Computed values

Mg2In2Se3Te2 (P-3m1)
functional: BEEF-vdW
cell volume per atom: 30.5 Å³ per atom

ScTiCo₂ (P4/mmm, No. 123)
functional: PET-OMat-S (machine-learned potential)
cell volume per atom: 14.2 Å³ per atom

NiLiAs (F-43m)
functional: mBEEF
cell volume per atom: 13.6 Å³ per atom

GeS₂ (P4₂/nmc, No. 137), at 4 GPa
functional: PET-MAD-S 1.6+D3(BJ) (machine-learned potential)
cell volume per atom: 20.1 Å³ per atom
observed: GeS2 (I-42d) at ambient pressure: volume 22.88 Å³/atom (diffraction)

TiVNi₈ (Pmmm, No. 47)
functional: SG4
cell volume per atom: 11.0 Å³ per atom

CrFeCo₄Al₂ (R3̄m, No. 166)
functional: r2SCAN
cell volume per atom: 11.3 Å³ per atom

COS (R3m, No. 160), at 1.5 GPa
functional: rVV10
cell volume per atom: 17.9 Å³ per atom

MgAg₂SnTe₄ (Ama2, No. 40)
functional: PBEsol
cell volume per atom: 32.7 Å³ per atom

RuPt₆Ni (P4/mmm, No. 123)
functional: PBEsol
cell volume per atom: 14.3 Å³ per atom

famatinite Cu3SbS4 (I-42m)
functional: PET-OMAD-S (machine-learned potential)
cell volume per atom: 18.9 Å³ per atom
observed: volume 19.49 Å³/atom (diffraction)

Nb₂TiN₃ (Immm, No. 71), -1.5% biaxial strain in the (100) plane
functional: PBEsol
cell volume per atom: 9.9 Å³ per atom

Ir8Pt (I4/mmm)
functional: r2SCAN
cell volume per atom: 14.3 Å³ per atom

Pt2CoPdNi4Si4 (Amm2)
functional: PBEsol
cell volume per atom: 12.1 Å³ per atom

β-O (R-3m)
functional: rev-vdW-DF2
cell volume per atom: 17.9 Å³ per atom

MnPt₄CoNi₃ (Imm2, No. 44), +3% biaxial strain in the (001) plane
functional: r2SCAN
cell volume per atom: 13.8 Å³ per atom

TiPdGe (P-62m), +0.8% uniaxial strain along [0001]
functional: vdW-DF3-opt2
cell volume per atom: 15.5 Å³ per atom
observed: unstrained TiPdGe (P-62m): volume 15.52 Å³/atom (293 K, diffraction)

WC-type ZrSe
functional: PET-OMat-S (machine-learned potential)
cell volume per atom: 20.2 Å³ per atom

MoZn (I4/mmm, No. 139), -2% biaxial strain in the (100) plane
functional: HSE06
cell volume per atom: 14.5 Å³ per atom

C₉H₇N₅ (P1̄, No. 2), at 3 GPa
functional: r2SCAN+D3(BJ)-ATM
cell volume per atom: 8.7 Å³ per atom
observed: C9H7N5 (P-1) at ambient pressure: volume 10.68 Å³/atom (293 K, diffraction)

CaZnSn (P6₃/mmc, No. 194)
functional: PBEsol
cell volume per atom: 23.7 Å³ per atom
observed: CaZnSn (P63mc): volume 23.86 Å³/atom (diffraction)

K₂BaIrO₄ (I4̄m2, No. 119)
functional: r2SCAN
cell volume per atom: 17.6 Å³ per atom

ScCu2O4 (I41/a)
functional: HSE06
cell volume per atom: 9.9 Å³ per atom

Zr4AlIn (Pmma)
functional: PET-OMat-S (machine-learned potential)
cell volume per atom: 21.6 Å³ per atom

BaC₂ (C2/c, No. 15)
functional: r2SCAN
cell volume per atom: 23.4 Å³ per atom

GaAl₄B₃Sb₈ (Cm, No. 8)
functional: r2SCAN
cell volume per atom: 25.1 Å³ per atom

Ag₂MgCl₂I₂ (I4/mmm, No. 139), at 1.5 GPa
functional: HSE06
cell volume per atom: 27.1 Å³ per atom

Ta₃N₅ (Cmcm, No. 63), +1% biaxial strain in the (100) plane
functional: PBEsol
cell volume per atom: 12.8 Å³ per atom
observed: unstrained Ta3N5 (Cmcm): volume 12.73 Å³/atom (diffraction)

Cs₂YbBrCl₃ (C2/m, No. 12)
functional: r2SCAN
cell volume per atom: 36.8 Å³ per atom

Ag2CuAl4 (R3m), -3% biaxial strain in the (0001) plane
functional: r2SCAN
cell volume per atom: 15.0 Å³ per atom

InAl₄N₂P₃ (R3m, No. 160)
functional: PBEsol
cell volume per atom: 17.2 Å³ per atom

Y₂Si₂O₇ (Fd3̄m, No. 227)
functional: PET-MAD-S 1.6 (machine-learned potential)
cell volume per atom: 10.1 Å³ per atom
observed: Y2Si2O7 (C2/m): volume 12.91 Å³/atom (100 K, diffraction)

TiSn₂TaO₆ (Fm3̄m, No. 225)
functional: SevenNet-0 (machine-learned potential)
cell volume per atom: 13.0 Å³ per atom